| Crystal | Space group | Case | Method | Remark | Result | experimental value |
|---|---|---|---|---|---|---|
| hexagonal GaN(10-10) surface | - | 11.0 Å thick | HSE06@PBE | - | electron affinity 3.67 eV | electron affinity 4.06 eV ((10-10) face, scanning tunnelling spectroscopy in vacuum) |
| ordered NaReAs0.5P0.5 | No. 99 | +3% biaxial strain in the (001) plane | GGA-PBE | - | a-axis lattice constant 4.085 Å; c-axis lattice parameter 7.032 Å | - |
| 2H graphite (C) | - | neutral monovacancy (site 2 of 2), simulation box of 36 atoms | SCAN | - | net spin magnetic moment per cell 2 Bohr magnetons; largest on-site spin moment 0.259 Bohr magnetons | - |
| ordered IrGe0.5Si0.5 | No. 4 | - | SevenNet-l3i5 (machine-learned potential) | - | bulk modulus B 127 GPa | - |
| Pb4SeS3 | Pm-3m | - | GGA-PBE | - | volume per atom 27.8 Å3/atom | - |
| monoclinic HfO2(001) surface | - | 5.2 Å thick | HSE06@PBE | - | calculated electronic band gap 6.16 eV | bulk HfO2 (monoclinic, P21/c): band gap 5.8 eV |
| As2 Be1 Sn1(11-20) surface | No. 160 | 8.0 Å thick | BLYP+D3(BJ) | - | specific surface energy 0.98 J/m² | - |
| Fe1 Ni4(100) surface | No. 12 | 7.2 Å thick | GGA-PBE | - | magnetic moment per atom 1.07 Bohr magnetons per atom | - |
| Al1 N4 Sc2 Y1(010) surface | No. 12 | 6.4 Å thick | GGA-PBEsol | doubtful: it includes the strain energy of another functional's geometry | specific surface energy 2.31 J/m² | - |
| WSiC2 | R3m | (11-20) surface, 7.8 Å film | PET-OMat-S (machine-learned potential) | - | specific surface energy 1.94 J/m² | - |
| Cd1 In2 S4 | No. 40 | - | PET-MAD-S 1.6 (machine-learned potential) | - | volume per atom 26.3 Å3/atom | Cd1 In2 S4 (Fd-3m): volume 22.48 Å³/atom (diffraction) |
| ordered Si0.5Sn0.5(001) surface | No. 51 | 12.2 Å slab, dangling bonds saturated with H | rSCAN | doubtful: it includes the strain energy of another functional's geometry | surface formation energy with respect to the bulk and H2 molecules 0.854 J/m² | - |
| corundum-type Ga2O3(0001) surface | - | 6.7 Å thick | GGA-PBEsol | - | ionization potential (IP) 7.22 eV | - |
| zincblende AlP | No. 216 | neutral Al vacancy defect, phosphorus-rich, 32 atoms/cell | PET-OMat-S (machine-learned potential) | - | defect formation enthalpy ΔHf 4.05 eV | - |
| ordered CdS0.5Se0.5(110) surface | No. 123 | 10.9 Å thick | LDA | doubtful | N(E) within ~0.2 eV of EF 0.121 states/eV per atom | - |
| α-Co(0001) surface | No. 194 | 7.9 Å thick | GGA-PBEsol | - | mean nearest-neighbour distance 2.384 Å; film thickness measured between the outermost atomic centers 5.875 Å; shortest interatomic distance 2.384 Å | - |
| As4 Cd1 In3 Se1 Tl1 | No. 160 | - | MACE-MPA-0+D3(BJ) (machine-learned potential) | - | c44 13.96 GPa; ω_max(Γ) of the simulation cell 224.8 1/cm; ΔE_mix vs. R3m CdIn4As4Se and R3m CdTl4As4Se -4.122 meV/atom | - |
| As2 Co1 | No. 2 | neutral As-on-Co antisite, cobalt-rich, 36 atoms/cell | revPBE | doubtful: it includes the strain energy of another functional's geometry | defect formation enthalpy ΔHf 4.20 eV | - |
| Mg1 N2 Si1(11-20) surface | No. 156 | 9.3 Å thick | GGA-PBE | - | ionization potential (IP) 4.70 eV | - |
| C1 Ge2 O2 | No. 119 | free-standing 2D crystal, 3 ML | SevenNet-0+D3(BJ) (machine-learned potential) | - | cleavage energy 0.50 J/m² | - |
| N2 Sc1 Ti1 | No. 123 | - | GGA-PBE | - | volume per atom 10.5 Å3/atom | - |
| I1 In1(010) surface | No. 63 | 6.2 Å thick | GGA-PBEsol | - | calculated electronic band gap 1.94 eV | - |
| CsMn2P2 | I4/mmm | Ba substituting for Cs, 1 in 5 | LDA | - | N(E) within ~0.4 eV of EF 0.800 states/eV per atom; spin polarization P close to the Fermi level -51.48 %; net spin magnetic moment per cell 15.62 Bohr magnetons; largest on-site spin moment 1.655 Bohr magnetons | - |
| Sc2 Si3 Y2(11-20) surface | No. 187 | 9.4 Å thick | GGA-PBE | - | work function φ 3.25 eV | - |
| ordered K0.2Na0.8Cl | No. 71 | neutral H interstitial, supercell size: 30 atoms, reference: pure elements | SevenNet-0 (machine-learned potential) | - | defect formation enthalpy ΔHf 2.24 eV | - |
| CdZn3S4 | P3m1 | neutral Cd-on-Zn antisite (site 1 of 3), 32-atom cell, from the pure elements | GGA-PBE | doubtful: it includes the strain energy of another functional's geometry | defect formation enthalpy ΔHf 0.69 eV | - |
| AlIn4GaSe6 | - | sheet | GGA-PBE | - | formation energy per atom -0.56 eV atom⁻¹ | - |
| ordered Ga0.6Al0.4P | No. 8 | substitutional S impurity at the P site (site 4 of 5), 1 out of 15 | GGA-PBEsol | doubtful: it includes the strain energy of another functional's geometry | substitution energy 0.35 eV | - |
| Si2GeSn | Cm | (010) surface, 5.1 Å film | revPBE | - | N(E) within ~0.2 eV of EF 0.455 states/eV per atom | - |
| ordered Al0.5In0.5B2N3 | No. 8 | - | PET-MAD-S 1.6 (machine-learned potential) | - | transverse acoustic velocity vT in polycrystalline form 4.638 km/s; Debye temperature ΘD from the average sound velocity 720.0 K | - |
| 3R-MoSSe | No. 160 | free-standing 2D crystal, 3 ML | optB86b-vdW | doubtful | effective mass of electrons 0.55 m₀ | - |
| C1 I1 Y1 | No. 12 | - | r2SCAN+D3(BJ) | - | a-axis lattice constant 7.238 Å; b lattice parameter 3.885 Å; c-axis lattice parameter 10.49 Å; angle between the a and c axes of the conventional cell 93.79 ° | a = 7.217, b = 3.881, c = 10.435 Å (layered monoclinic C2/m, 300 K, x-ray powder diffraction, on the paper's own axes) |